DFT results

compound & space group & case & lab value & functional & result \\
\hline
KLaO$_{2}$ & P6$_{3}$/mmc, No. 194 & - & - & SevenNet-0 (machine-learned potential) & formation enthalpy -2.70 eV atom⁻¹ \\
CoGaGe & F$\bar{4}$3m, No. 216 & - & - & PET-OMat-S (machine-learned potential) & volume per atom 15.1 A^3/atom \\
K$_{2}$TiH$_{6}$ & P$\bar{6}$2m, No. 189 & - & - & MS2 & calculated E$_{g}$ (direct) 3.563 eV \\
AgTeO & P1, No. 1 & - & - & DFT-PBEsol & longest O bond length in the first coordination shell 1.911 Å \\
CoNiCuAl$_{3}$ & P3m1, No. 156 & (11$\bar{2}$0) biaxial strain, ε = -1.6% & - & DFT-r2SCAN & calculated electronic band gap 0.00 eV \\
TiNb$_{2}$ & P6$_{3}$/mmc, No. 194 & - & - & DFT (LDA) & density of electronic states g(E) within roughly 0.4 eV on either side of the Fermi level 1.178 states/eV per atom \\
InTe & C2/m, No. 12 & - & InTe (Fm-3m): volume 29.22 Å³/atom (diffraction) & vdW-DF2 & volume per atom 41.6 A^3/atom \\
CsIn5Bi2 & P3m1 & - & - & DFT-r2SCAN & volumetric mass density 6.339 g/cm3; ⟨d$_{NN}$⟩ 3.136 Å; lattice parameter a 5.590 Å; cell length c 10.89 Å; average first-shell bond length around the In site 3.417 Å \\